Compound  Theory  Atomic volume [A^3/atom]  experiment
3R-GaSe  rev-vdW-DF2  24.8  GaSe (P63/mmc): volume 24.13 Å³/atom (diffraction)
4H-ZnSe  PET-OMat-S (machine-learned potential)  23.6  ZnSe (F-43m): volume 22.55 Å³/atom (diffraction)